Calculated properties

Within PBE+D3(BJ), hexagonal ordered W0.5Mo0.5S2 (space group P-6m2) (+1.5% equibiaxial strain in (0001), other strain components zero) is found to have a wavenumber of the lowest-lying optical phonon at the Brillouin zone centre (negative if imaginary) of 30.39 cm-1, a direction-averaged optical dielectric constant of 12.29 and a n∞ (orientational average) of 3.506.
Within DFT (PBEsol), trigonal Mg3Zn2CdSe6 (space group P31m) is found to have a wavenumber of the lowest-lying optical phonon at the Brillouin zone centre (negative if imaginary) of 45.75 cm-1, a direction-averaged optical dielectric constant of 6.006 and a n∞ (orientational average) of 2.451.
monoclinic W3Ag (space group P2/m) was studied in EAM (force field), where its wavenumber of the lowest-lying optical phonon at the Brillouin zone centre (negative if imaginary) equals 83.89 cm-1.
Within DFT-LDA, rhombohedral ordered Ge0.75Si0.25 (space group R3m) (-1.5% biaxial strain parallel to (0001)) is found to have a wavenumber of the lowest-lying optical phonon at the Brillouin zone centre (negative if imaginary) of 70.69 cm-1.
Within SevenNet-l3i5 (machine-learned potential), W6FeNi (space group Pm-3) is found to have a wavenumber of the lowest-lying optical phonon at the Brillouin zone centre (negative if imaginary) of 46.57 cm-1.
Within DFT (PBEsol), trigonal ordered Sc0.5Al0.5N (space group P3m1) is found to have a wavenumber of the lowest-lying optical phonon at the Brillouin zone centre (negative if imaginary) of 114.0 cm-1.
Within PET-OMat-S (machine-learned potential), TiSi3Ge4 (space group P-43m) is found to have a wavenumber of the lowest-lying optical phonon at the Brillouin zone centre (negative if imaginary) of 80.03 cm-1.
Within DFT (PBEsol), a freestanding sheet of ordered In0.5Ga0.5Se (+1% equibiaxial in-plane strain) is found to have a wavenumber of the lowest-lying optical phonon at the Brillouin zone centre (negative if imaginary) of 44.33 cm-1.
ilmenite-type LiNbO3 (under 4 GPa) was studied in DFT (PBEsol), where its wavenumber of the lowest-lying optical phonon at the Brillouin zone centre (negative if imaginary) equals 173.2 cm-1.
Experimentally, Ga2O3 (R-3c) has a refractive index of 2.01 (film, 269 nm, at 633 nm, spectroscopic ellipsometry). Experimentally, unstrained Ga2O3 (α, corundum, R-3c) has an electronic permittivity of 3.69. alpha-Ga2O3 (+2.4% equibiaxial strain in (0001), other strain components zero) was studied in r2SCAN meta-GGA, where its wavenumber of the lowest-lying optical phonon at the Brillouin zone centre (negative if imaginary) equals 141.8 cm-1, its direction-averaged optical dielectric constant equals 4.181, its n∞ (orientational average) equals 2.045 and its linear birefringence (e-ray index minus o-ray index) equals -0.047.
ZrSn3S8 (space group R-3m) (+1.5% biaxial strain in the (0001) plane, other dimensions held) was studied in DFT (PBE), where its wavenumber of the lowest-lying optical phonon at the Brillouin zone centre (negative if imaginary) equals -27.31 cm-1.
cubic AgAu2Ga (space group F-43m) was studied in PET-MAD-S 1.6 (machine-learned potential), where its wavenumber of the lowest-lying optical phonon at the Brillouin zone centre (negative if imaginary) equals 77.91 cm-1.
Within r2SCAN+D3(BJ)-ATM, rhombohedral TiSiC2 (space group R3m) (uniaxial strain ∥ [0001]: -0.8%) is found to have a wavenumber of the lowest-lying optical phonon at the Brillouin zone centre (negative if imaginary) of 180.9 cm-1.
Within SevenNet-l3i5 (machine-learned potential), orthorhombic TiCoNiSi6 (space group Imm2) is found to have a wavenumber of the lowest-lying optical phonon at the Brillouin zone centre (negative if imaginary) of 114.3 cm-1.
L12 HfRh3 (-2.4% biaxial strain parallel to (001)) was studied in rev-vdW-DF2, where its wavenumber of the lowest-lying optical phonon at the Brillouin zone centre (negative if imaginary) equals 124.6 cm-1.
trigonal InGaAlN3 (space group P3m1) was studied in PET-MAD-S 1.6 (machine-learned potential), where its wavenumber of the lowest-lying optical phonon at the Brillouin zone centre (negative if imaginary) equals 57.89 cm-1.
Within bond-order (force field), trigonal ordered CdSe0.5Te0.5 (space group P3m1) (+3% equibiaxial strain in (0001), other strain components zero) is found to have a wavenumber of the lowest-lying optical phonon at the Brillouin zone centre (negative if imaginary) of 56.40 cm-1.
cubic NbCo2 (space group Fd-3m) was studied in PET-OMat-S (machine-learned potential), where its wavenumber of the lowest-lying optical phonon at the Brillouin zone centre (negative if imaginary) equals 27.33 cm-1.
Within vdW-DF-C09, 3C-AlN (-2% biaxial strain parallel to (111)) is found to have a wavenumber of the lowest-lying optical phonon at the Brillouin zone centre (negative if imaginary) of 677.3 cm-1.
Within MACE-MPA-0 (machine-learned potential), rhombohedral InBPSb (space group R3m) (under 3 GPa) is found to have a wavenumber of the lowest-lying optical phonon at the Brillouin zone centre (negative if imaginary) of 63.79 cm-1.
rhombohedral Mg2AsI (space group R3m) (-3% biaxial strain parallel to (0001)) was studied in PET-OMAD-S (machine-learned potential), where its wavenumber of the lowest-lying optical phonon at the Brillouin zone centre (negative if imaginary) equals 35.05 cm-1.
Within PBE+D3(BJ), trigonal Cd2AsCl (space group P3m1) is found to have a wavenumber of the lowest-lying optical phonon at the Brillouin zone centre (negative if imaginary) of 25.86 cm-1.
trigonal CuBiO2 (space group P3m1) was studied in DFT (PBE), where its wavenumber of the lowest-lying optical phonon at the Brillouin zone centre (negative if imaginary) equals -160.8 cm-1.
Within PET-MAD-S 1.6 (machine-learned potential), tetragonal YIn2AlN4 (space group I-4m2) is found to have a wavenumber of the lowest-lying optical phonon at the Brillouin zone centre (negative if imaginary) of -254.1 cm-1.